DFT results

crystal; space group; case; experiment; theory; remark; result
3R-MoSSe; No. 160; -; MoSSe (Janus 1H monolayer, P3m1): optical gap 1.75 eV (monolayer, 77 K, photoluminescence); PBE0; -; theoretical bandgap 1.85 eV
DyFeAs3; C2/m; -; -; GGA-PBE; -; enthalpy of formation -0.48 eV atom⁻¹
thortveitite (Sc2Si2O7); No. 12; +3% biaxial strain in (001), no Poisson relaxation; -; GGA-PBE; doubtful; total energy per atom referenced to zero strain 21.40 meV per atom
Mn2AuNiSb2; No. 189; -; -; GGA-PBE; -; net magnetization 1.32 μB per atom